Calculated properties

formula & space group & case & method & result & expt. \\
\hline
NiGa2Se4 & I-42m & - & DFT-PBE & density of states within about 0.2 eV of the Fermi level 0.605 states/eV per atom; spin polarisation near the Fermi level -65.44 %; largest spin moment on one atom 1.076 μB & - \\
ZrN & P6₃/mmc & neutral Zr-site vacancy (VZr), simulation box of 36 atoms & DFT-PBE & density of states within about 0.4 eV of the Fermi level 0.273 states/eV per atom & - \\
HfZrPt₂Ge₂ & P4̄m2 & - & DFT-PBEsol & density 11.67 g/cm³; mean distance to the nearest neighbour 2.648 Å; mean distance from Zr to its 4 nearest neighbours 2.655 Å; mean distance from Hf to its 4 nearest neighbours 2.644 Å & - \\
1T-SnSe₂ & P3̄m1 & - & PET-OMat-S+D3(BJ) (machine-learned potential) & volume 25.7 Å³ per atom & volume 25.64 Å³/atom (diffraction) \\